DFT results

formula & symmetry & system & theory & remark & result & expt. \\
\hline
TiCu & #47 & in the TiIr lattice & TPSS & - & magnetization M 0.50 μB/atom & - \\
Cu2Sn & Fm-3m & - & WC & - & mean atomic volume 18.1 Å^3/atom & - \\
BaCuSn$_3$ & #107 & ε$_{biax}$ = -0.5% in the (100) plane & DFT-HSE06 & - & minimum optical phonon frequency ω$_{min}$ at the Γ point (imaginary modes negative) 62.14 cm⁻¹ & - \\
Au$_5$Ag & #123 & - & HSE12s & - & calculated E$_{gap}$ 0.00 eV & - \\
moganite (SiO2) & C2/c & +1.5% biaxial strain in the (100) plane & BKS (force field) & doubtful & mean atomic volume 12.3 Å^3/atom & unstrained SiO2 (C2/c): volume 12.67 Å³/atom (298 K, diffraction) \\
BaSrSnS$_4$ & #40 & - & DFT-PBEsol & - & mean atomic volume 27.7 Å^3/atom & - \\
ordered In$_{0.5}$Al$_{0.5}$P$_{0.5}$As$_{0.5}$ & #25 & ε$_{biax}$ = +2% in the (001) plane & rVV10 & - & strain energy 5.475 meV atom⁻¹; direction-averaged in-plane stress σ$_{ip}$ (positive for tension) 1.732 GPa & - \\
ordered CoNiAs$_{0.25}$P$_{0.75}$ & #107 & - & DFT-r2SCAN & - & minimum optical phonon frequency ω$_{min}$ at the Γ point (imaginary modes negative) 36.09 cm⁻¹ & - \\
LaY3Te4F4 & P2/m & - & DFT (LDA) & doubtful: the gap is so narrow that the bands may be inverted & conduction-band effective mass 0.33 m0 & - \\
Ba2LaTaO6 & C2/m & - & M05 & - & calculated E$_{gap}$ 6.21 eV & - \\
Nb$_4$Rh$_4$Sn$_3$Sb & #215 & ε$_{biax}$ = +0.5% in the (111) plane & DFT (LDA) & - & N(E) within ~0.4 eV of E$_F$ 0.888 states/eV per atom & - \\
Nb$_2$TaC$_3$ & #71 & - & DFT-HSE06 & - & calculated E$_{gap}$ 0.00 eV & - \\
Mg$_2$ZnNi & #123 & - & DFT-PBEsol & - & mean atomic volume 15.2 Å^3/atom & - \\
Na2YBiTe3Se & Pm & +2% biaxial strain in the (010) plane & DFT-r2SCAN & without LO-TO splitting & highest Γ-point phonon frequency 182 cm⁻¹ & - \\
BaSrAsBr & #160 & - & DFT-PBEsol & doubtful & ε$_∞$ (isotropic average) 6.231; n$_{avg}$ (long-wavelength limit, mean over directions) 2.496 & - \\
Ag3VO4 & Imm2 & - & DFT-PBEsol & - & calculated E$_{gap}$ 0.00 eV & - \\
AsSBr & #11 & - & rVV10 & without LO-TO splitting & highest Γ-point phonon frequency 310 cm⁻¹ & - \\
MgY$_2$SiO$_6$ & #148 & - & DFT-PBEsol & - & conduction-band effective mass 1.40 m0 & - \\
Cd2Hg2ZnTe5 & R3m & - & DFT-r2SCAN & - & unit cell dimension a 4.579 Å; length of lattice vector c 56.16 Å; density 6.495 g/cm3; mean NN distance 2.782 Å & - \\
Hf3CuZn2 & P4/mmm & - & DFT-r2SCAN & - & minimum optical phonon frequency ω$_{min}$ at the Γ point (imaginary modes negative) 75.94 cm⁻¹ & - \\
In$_5$AlP$_4$As$_2$ & #156 & - & DFT-r2SCAN & - & mean atomic volume 25.7 Å^3/atom & - \\
Mo$_4$WRu$_3$ & #139 & - & WC & - & N(E) within ~0.2 eV of E$_F$ 1.399 states/eV per atom & - \\
TaNb$_2$Au$_6$Ga$_3$ & #65 & - & SOGGA & - & mean atomic volume 16.5 Å^3/atom & - \\
ZnSi$_3$ & #187 & - & HISS & - & calculated E$_{gap}$ 0.00 eV & - \\